Simulation summary

compound, symmetry, case, measured, theory, remark, result
MgPt6Cu, Fm-3m, -, -, GGA-PBEsol, -, phonon-limited resistivity at 300 K 10.4 μΩ cm
CaKAs, "P4/nmm, no. 129", -, -, GGA-PBEsol, -, static dielectric constant 15.2
CuYP2, "I-4m2, no. 119", -, -, PET-OMat-S (machine-learned potential), -, elastic constant C44 65.61 GPa; Poisson's ratio (Hill average) 0.240; longitudinal speed of sound in a polycrystal 5.994 km/s; transverse speed of sound in a polycrystal 3.507 km/s; elastic Debye temperature 443.8 K
LiPF6, Fm-3m, -, -, vdW-DF3-opt1, -, calculated band gap 7.47 eV
half-Heusler LiAlSn, F-43m, -, -, PET-OMAD-S (machine-learned potential), without LO-TO splitting, highest zone-center phonon frequency 282 cm-1
Pb2BeMgP4, "I-4, no. 82", -, -, PET-OMAD-S (machine-learned potential), -, bulk modulus 59 GPa
K2CsP, "Fm-3m, no. 225", -, -, GGA-PBEsol, doubtful, mean electronic relative permittivity 7.067; long-wavelength refractive index (mean over directions) 2.659
TiZrAs, "I4/mmm, no. 139", under 15 GPa pressure, -, HSE06, -, calculated band gap 0.00 eV
Ga2In2Sb3As, "P3m1, no. 156", -, -, r²SCAN, -, density of states within about 0.2 eV of the Fermi level 0.058 states/eV per atom
InTe, R3m, -, "InTe (tetragonal TlSe-type, I4/mcm): band gap 0.4 eV (77 K, scanning tunnelling spectroscopy)", LDA, -, calculated band gap 0.15 eV
AgKC2, "P4/mmm, no. 123", -, -, r²SCAN, -, lowest optical phonon at the zone centre (negative if imaginary) 64.02 cm⁻¹
GeHf2C3, "P3m1, no. 156", -, -, B3PW91, -, calculated band gap 1.73 eV